Volume: calculated and measured

Cu9O2(PO4)4(OH)2 (P-1). Calculations give 10.76 Å³/atom with r2SCAN+U and 10.74 Å³/atom with r²SCAN. In the lab it is 10.77 Å³/atom (297 K, diffraction).

K2U2MoO10 (P21/c). Calculations give 17.49 Å³/atom with r²SCAN. Measurements give 17.03 Å³/atom (diffraction).

K2LiInMo3O12 (P21). Calculations give 16.64 Å³/atom with r²SCAN. Measurements give 16.45 Å³/atom (296 K, diffraction).

Ti3O5 (Cmcm). Calculations give 11.7 Å³/atom with r2SCAN+U, 11.8 Å³/atom with PET-OMat-S (machine-learned potential), 11.34 Å³/atom with GGA-PBEsol, 11.77 Å³/atom with SevenNet-0 (machine-learned potential), 11.69 Å³/atom with MACE-MPA-0 (machine-learned potential), 11.54 Å³/atom with HSE, 11.54 Å³/atom with r²SCAN and 10.99 Å³/atom with DFT-LDA. Measurements give 10.77 Å³/atom (diffraction).

Rb2Cr2O7 (P-1). Calculations give 17.8 Å³/atom with r²SCAN. Measurements give 17.71 Å³/atom (293 K, diffraction).

Mg2NF (I41/amd). Calculations give 10.69 Å³/atom with r2SCAN+D3(BJ), 10.93 Å³/atom with HSE, 10.94 Å³/atom with r²SCAN, 10.89 Å³/atom with MS0, 11.17 Å³/atom with WC, 10.91 Å³/atom with LAK, 11.32 Å³/atom with GGA-PBE and 10.95 Å³/atom with GGA-PBEsol. Measurements give 11.00 Å³/atom (diffraction).

LiMoO2(AsO4) (P21). Calculations give 12.59 Å³/atom with r²SCAN. Experiment gives 12.50 Å³/atom (298 K, diffraction).

Pb2B5O9Br (Pnn2). Calculations give 12.77 Å³/atom with r²SCAN. Measurements give 12.66 Å³/atom (293 K, diffraction) and 12.67 Å³/atom (diffraction).

C3H3IO2 (Cmce). Calculations give 13.11 Å³/atom with SevenNet-0+D3(BJ) (machine-learned potential), 13.4 Å³/atom with HSE06+D3(BJ), 13.34 Å³/atom with r2SCAN+D3(BJ), 13.2 Å³/atom with rVV10 and 13.05 Å³/atom with r2SCAN+rVV10. In the lab it is 13.97 Å³/atom (213 K, diffraction).

Cs3Au2Br11 (P21/c). Calculations give 34.62 Å³/atom with r2SCAN+rVV10. Measurements give 35.62 Å³/atom (diffraction).

K2TeO3 (P-3). Calculations give 20.01 Å³/atom with r2SCANh, 21.13 Å³/atom with MACE-MPA-0 (machine-learned potential), 19.83 Å³/atom with SCAN, 20.08 Å³/atom with PET-OMat-S+D3(BJ) (machine-learned potential), 19.88 Å³/atom with GGA-PBEsol, 20.12 Å³/atom with r²SCAN, 20.65 Å³/atom with HSE and 21.37 Å³/atom with GGA-PBE. Experiment gives 20.11 Å³/atom (diffraction).

RbAg3Te2 (C2/m). Calculations give 26.6 Å³/atom with HSE06+D3, 29.75 Å³/atom with PET-OMat-S (machine-learned potential), 29.04 Å³/atom with r²SCAN, 28.06 Å³/atom with r2SCAN+rVV10, 28.06 Å³/atom with the RPA on the volume (on r2SCAN's orbitals), 27.4 Å³/atom with GGA-PBEsol and 29.14 Å³/atom with r2SCANh. In the lab it is 28.47 Å³/atom (diffraction).

PrMg2 (Fd-3m). Calculations give 27.46 Å³/atom with r²SCAN and 27.61 Å³/atom with GGA-PBE. In the lab it is 27.33 Å³/atom (diffraction).

C4H8Cl3GaO (P21/m). Calculations give 12.37 Å³/atom with r2SCAN+rVV10. Measurements give 13.33 Å³/atom (173 K, diffraction).

LaRuSi (P4/nmm). Calculations give 21.57 Å³/atom with HSE, 20.76 Å³/atom with GGA-PBEsol, 21.13 Å³/atom with vdW-DF3-opt2, 20.88 Å³/atom with PET-OMAD-S (machine-learned potential), 21.5 Å³/atom with BEEF-vdW, 21.05 Å³/atom with optB86b-vdW, 21.61 Å³/atom with r²SCAN and 21.65 Å³/atom with GGA-PBE. In the lab it is 20.92 Å³/atom (diffraction).

chalcopyrite ZnGeAs2 (I-42d). Calculations give 22.25 Å³/atom with r2SCAN0, 22.39 Å³/atom with SCAN, 23.77 Å³/atom with CHGNet 0.3.0 (machine-learned potential), 22.7 Å³/atom with PBE0, 21.87 Å³/atom with PBEsol+D3, 22.42 Å³/atom with GGA-PBEsol, 22.53 Å³/atom with r²SCAN and 21.77 Å³/atom with DFT-LDA. Measurements give 22.40 Å³/atom (diffraction).